Simulation summary

Crystal	Symmetry	Case	Functional	Remark	Result	measured
GeZrTi2O8	I-4m2, #119	-	GGA-PBEsol	-	computed smallest direct gap 1.807 eV	-
InAlAsCl	R3m	-	optB88-vdW	-	mean atomic volume 29.6 Å3/atom	-
ordered Hf0.5Zr0.5O2	Pc, #7	-1.5% (001) biaxial strain	GGA-PBEsol	-	unit-cell parameter a 4.952 angstrom; unit-cell parameter b 5.152 angstrom; cell length c 5.100 angstrom; volumetric mass density 8.519 g/cm³; average distance from each atom to its closest neighbor 2.049 angstrom; shortest Hf–X distance (X in the first shell) 2.012 angstrom	-
MoW2O9	P-3m1, #164	+1.5% (0001) biaxial strain	HSE06@PBE	-	computed smallest direct gap 2.131 eV	-
BaGe	P63/mmc	started as wurtzite	PET-OMAD-S (machine-learned potential)	-	relative energy E_rel (reference: Cmcm structure) 819.7 meV atom⁻¹	-
ordered GaP0.5As0.5	Pmn2_1, #31	+2% (001) biaxial strain	r²SCAN	-	lowest zone-centre optic mode frequency (negative when imaginary) 81.20 cm-1; mean clamped-ion dielectric constant 10.63; directionally averaged long-wavelength refractive index 3.260	-
Ba2FeMoSe6	I4/m	at 4.5 GPa	GGA-PBEsol	doubtful	unit-cell parameter a 6.372 angstrom; cell length c 11.26 angstrom; volumetric mass density 6.544 g/cm³; average distance from each atom to its closest neighbor 2.571 angstrom; shortest Se–X distance (X in the first shell) 2.318 angstrom; d_max from Se to its first coordination shell 2.661 angstrom	-
CuMnAs	Pmm2, #25	-	MACE-MPA-0 (machine-learned potential)	-	ΔEf -0.06 eV/atom	-
TaWCo	P3m1	-	r²SCAN	doubtful: it includes the strain energy of another functional's geometry	ΔEf 0.37 eV/atom	-
V3Al	Pm-3n	-	GGA-PBE	-	mean density of states in a window of roughly ±0.2 eV centred on EF 1.929 states/eV per atom	-
NbY	Cm, #8	-3% strain along [100], no Poisson relaxation	MACE-MPA-0 (machine-learned potential)	doubtful: it relaxed to a cell whose proportions differ from the given one's by over 8%	elastic strain energy 8.444 meV atom⁻¹; uniaxial tensile stress (negative in compression) -3.756 GPa	-
ReNbS2Se2	P-6m2, #187	-	rev-vdW-DF2	-	net spin moment 0.05 μ_B/atom	-
W2MoS9	Cmmm, #65	-	PBE+rVV10L	-	computed band gap Eg 0.00 eV	-
ZnLiF3	Pnma, #62	-	r²SCAN	-	CBM effective mass 0.55 m0	-
PbSi5N8	R-3m	-	GGA-PBE	-	mean atomic volume 9.7 Å3/atom	-
GaAlNSb	P3m1	-	r²SCAN	doubtful: differences from other cells or methods may come from unequal k-meshes, smearings or other settings	lowest zone-centre optic mode frequency (negative when imaginary) 66.02 cm-1	-
AlInSc3N5	R3m, #160	uniaxial strain ∥ [1-100]: -2%	PET-OMat-S (machine-learned potential)	-	mean atomic volume 11.1 Å3/atom	-
GeSi2O6	C2, #5	-	RPBE	-	computed band gap Eg 4.75 eV	-
Cu	-	uniaxial strain ∥ [111]: +1%	PET-OMat-S (machine-learned potential)	-	mean atomic volume 11.8 Å3/atom	unstrained Cu (Fm-3m): volume 11.81 Å³/atom (diffraction)
ordered Ga0.625Al0.375N	Cm, #8	+2.4% (001) biaxial strain	GGA-PBE	-	mean atomic volume 11.8 Å3/atom	-
AuPtEu2	Fm-3m, #225	+2.4% (001) biaxial strain	GGA-PBE	-	net spin moment 3.48 μ_B/atom	-
SnHfCl6	P312, #149	at 3 GPa	DFT-LDA	-	computed band gap Eg 2.65 eV	-
BiCaI	Fmmm, #69	at 2 GPa	GGA-PBE	-	mean density of states in a window of roughly ±0.2 eV centred on EF 0.236 states/eV per atom	-
MoWS2Se2	P3m1, #156	-1% (0001) biaxial strain	DFT-LDA	-	computed smallest direct gap 1.560 eV	MoWS2Se2 (alloy, P63/mmc): optical gap 1.74 eV (nanostructure, UV-Vis absorbance)